Q: What does r2SCAN+D3(BJ) give for InSiS3 (space group P-31m)?
A: The E_form is -0.81 eV/atom.

Q: What does r²SCAN give for AgGaTe2 (space group I-42d) (+2.4% shear strain between [100] and [001])?
A: The computed Eg is 0.72 eV.
Measurements on unstrained AgGaTe2 (I-42d) find a band gap of 1.32 eV.

Q: What does r2SCAN+SOC give for TiNb2VN4 (space group Pmm2)?
A: The DOS near EF (about ±0.2 eV) is 0.422 states/eV per atom.

Task: estimate the vdW-DF3-opt1 result for Sn2Pt2Rh (space group P-3m1) (lattice parameters set to RhPt2Ga2 values).
Answer: DOS near EF (about ±0.2 eV) 0.614 states/eV per atom